DFT results

According to LDA, PtRhSi in F-43m has a formation enthalpy of -0.80 eV per atom. At the AM05 level, BaSr2Ca3 in P4/mmm shows a near-Fermi-level density of states (DOS, window half-width ≈ 0.4 eV) of 1.495 states/eV per atom. According to PET-OMAD-S (machine-learned potential), Pb2MgSnTe4 in P2/m has a lowest zone-centre optic mode frequency (negative when imaginary) of 29.29 cm⁻¹. At the mBEEF level, CsRb2SbF6 in R3 shows a calculated band gap of 4.62 eV. At the PBEsol level, InGa2AsSb2 in I-4m2 shows a V/N of 28.4 Å³ per atom. At the HSE06 level, Mg3Zn2O5 in C2/m (+1.5% biaxial strain in the (010) plane) shows a unit-cell edge length a of 10.08 Å, a unit cell dimension b of 2.970 Å, a cell length c of 7.435 Å, a D_calc of 4.867 g/cm3, a ⟨dNN⟩ of 2.119 Å and a minimum first-shell distance around Mg of 2.111 Å. At the r2SCAN level, RhNiAl2 in Cm shows a D_calc of 6.962 g/cm3, a ⟨dNN⟩ of 2.497 Å, a unit-cell edge length a of 8.981 Å, a unit cell dimension b of 2.858 Å, a cell length c of 4.184 Å and a lattice angle β of the conventional cell of 106.7 degrees. At the r²SCAN+rVV10 level, trichromium silicide in Pm-3n (-1% biaxial strain in the (111) plane) shows a V/N of 11.0 Å³ per atom. Experiment gives unstrained Cr3Si (Pm-3n) a volume of 11.81 Å³/atom (diffraction). According to LDA, In4P3As in R-3m has a calculated band gap of 0.00 eV. At the PBEsol level, Ti2Nb2Ru in R-3m shows a near-Fermi-level density of states (DOS, window half-width ≈ 0.2 eV) of 1.208 states/eV per atom. According to HSE06, In2Al4P3As3 in P3m1 (remark: doubtful: it includes the strain energy of another functional's geometry) has a formation enthalpy of -0.54 eV per atom. At the HISS level, cuprite (dicopper oxide) shows a calculated minimum vertical band gap of 2.795 eV. Experimentally, it has a band gap of 2.17 eV (cuprite). At the optB88-vdW level, Y3B2 in R-3m shows a V/N of 22.7 Å³ per atom. According to PET-OMat-S (machine-learned potential), CdZn4S4Se in Imm2 has a lowest zone-centre optic mode frequency (negative when imaginary) of 50.47 cm⁻¹, a lattice thermal conductivity at room temperature, averaged over x, y and z of 10.62 W/(m K) and a directionally averaged lattice thermal conductivity at room temperature without isotope scattering of 11.03 W/(m K). According to PET-OMat-S+D3(BJ) (machine-learned potential), AgAuSe in P21/m (remark: doubtful: it relaxed to a cell whose proportions differ from the given one's by over 8%) has a V/N of 23.2 Å³ per atom. At the PET-OMAD-S (machine-learned potential) level, CsRbH4N2 in Pm shows a bulk modulus of 12 GPa.